ordered MgSi0.5Ge0.5P2 (I-4) by B1WC → theoretical VBM–CBM gap 2.09 eV
HgScAu2Si2 (Amm2) by rMS-RPBEl → near-Fermi-level density of states (DOS, window half-width ≈ 0.4 eV) 0.289 states/eV per atom
ordered Mg0.25Cd0.75Se0.25Te0.75 (P3m1) by HSEsol → elastic modulus C13 30.97 GPa, elastic modulus C33 73.95 GPa, elastic modulus C44 12.15 GPa, ν (Hill average) 0.354, longitudinal wave speed cL in a polycrystal 3.466 km/s, transverse wave speed cT in a polycrystalline solid 1.649 km/s
ordered Ba0.5Sr0.5W0.5Mo0.5O4 (I-4) by PET-OMat-S (machine-learned potential) → Voigt–Reuss–Hill shear modulus 25.11 GPa, Young's modulus (Voigt–Reuss–Hill average) 65.78 GPa, elastic modulus C11 94.97 GPa, elastic modulus C12 50.78 GPa, elastic modulus C13 38.14 GPa, elastic modulus C33 79.67 GPa
ordered In2As0.5P0.5Bi (I-4), (001)-plane biaxial strain: +0.75% by r2SCAN → theoretical VBM–CBM gap 0.00 eV
Fr2LuInI6 (Fm-3m) by HSE06 (remark: without LO-TO splitting) → highest-frequency Γ mode without LO–TO splitting 125 cm-1
La3Au3SbAs2H3 (R3) by PBEsol → bulk elastic modulus 86 GPa
MgLa2Al7 (P-4m2) by PET-OMat-S (machine-learned potential) (remark: without LO-TO splitting) → highest-frequency Γ mode without LO–TO splitting 372 cm-1
InSe (indium monoselenide) (C2/m), (100)-plane biaxial strain: +1.5% by HSE06+D3 → lowest ω_opt(Γ) (< 0 if imaginary) 67.81 cm-1
Ga2NAs (P3m1), (0001)-plane biaxial strain: -0.5% by PBEsol → volume per atom 16.5 Å^3/atom
ordered AlP0.5Sb0.5 (P-4m2), (110) biaxial strain, ε∥ = +2%, ε⊥ = 0 by PBEsol+D3 → theoretical direct band gap 0.530 eV
MnP-type tungsten phosphide (Pnma), uniaxially strained by +1% along [100] by HSE06 → theoretical VBM–CBM gap 0.00 eV; vs observed: unstrained WP (Pnma): band gap = 0 eV (a metal, no gap)
TaFeIrAl (F-43m) by r2SCAN → length of lattice vector a 6.098 angstrom, ρ_calc 13.36 g/cm^3, mean nearest-neighbour distance 2.640 angstrom
FeIr3 (P4/mmm), (001)-plane biaxial strain: +0.75% by PBEsol → near-Fermi-level density of states (DOS, window half-width ≈ 0.4 eV) 1.092 states/eV per atom, maximum zone-centre phonon frequency ω_max of the modelled cell 235.4 cm-1, largest single-site spin moment (m_max) 2.357 μ_B, E_strain 2.565 meV per atom, half-trace of the in-plane stress tensor (compression negative) 3.883 GPa
Sr2CaSbBr2Cl (P4/mmm) by rev-vdW-DF2 → lowest ω_opt(Γ) (< 0 if imaginary) 30.08 cm-1
Mg2ZnBN3 (P63/mmc) by LDA → volume per atom 11.9 Å^3/atom
Pb2SnS3 (P-3m1) by PBEsol → volume per atom 25.0 Å^3/atom
Y2VSbO8 (I-4m2), cell parameters taken from Y2VAsO8 by PBEsol → theoretical direct band gap 3.507 eV
ZrRu6Si4 (P-6m2) by MACE-MPA-0 (machine-learned potential) → lowest ω_opt(Γ) (< 0 if imaginary) 79.12 cm-1
CaZrZnGa (F-43m) by MACE-MPA-0 (machine-learned potential) → Voigt–Reuss–Hill shear modulus 31.81 GPa, Young's modulus (Voigt–Reuss–Hill average) 81.26 GPa, elastic modulus C11 86.58 GPa, elastic modulus C12 47.95 GPa, elastic modulus C44 44.43 GPa, ν (Hill average) 0.277
Na3Hg2In3Te8 (P-4) by DD-r2SCANH → theoretical VBM–CBM gap 1.54 eV
ordered Ga0.75Al0.25P (Pmm2) by BEEF-vdW → volume per atom 21.0 Å^3/atom
ordered Mg0.5Zn0.5BeS2 (P-42m), (001)-plane biaxial strain: +1% by r2SCAN (remark: without LO-TO splitting) → highest-frequency Γ mode without LO–TO splitting 548 cm-1
ordered HgS0.75Se0.25 (I4/mmm) by r2SCAN → near-Fermi-level density of states (DOS, window half-width ≈ 0.2 eV) 0.441 states/eV per atom
KAu (Fm-3m) by GLLB-SC → theoretical direct band gap 5.434 eV
TaRuAs (F-43m) by PBEsol → effective mass of electrons 0.25 m_0
PtNi3O6 (R3), (0001)-plane biaxial strain: +1% by HSE06 → theoretical direct band gap 1.990 eV, largest single-site spin moment (m_max) 1.725 μ_B, E_strain 2.287 meV per atom, half-trace of the in-plane stress tensor (compression negative) 3.729 GPa
LuZnGa3 (I4mm) by PBEsol → volume per atom 17.7 Å^3/atom
VInF3 (Pm-3m) by rMS-RPBEl → heat of formation -2.08 eV atom⁻¹
Zr4CN (Cmmm), -2% biaxial strain in the (010) plane by PET-OMAD-S (machine-learned potential) (remark: without LO-TO splitting) → highest-frequency Γ mode without LO–TO splitting 646 cm-1
Ba4PO (P2/m) by BEEF-vdW → near-Fermi-level density of states (DOS, window half-width ≈ 0.2 eV) 0.901 states/eV per atom
Pb2LaNbO6 (I4/m) by vdW-DF → theoretical direct band gap 2.035 eV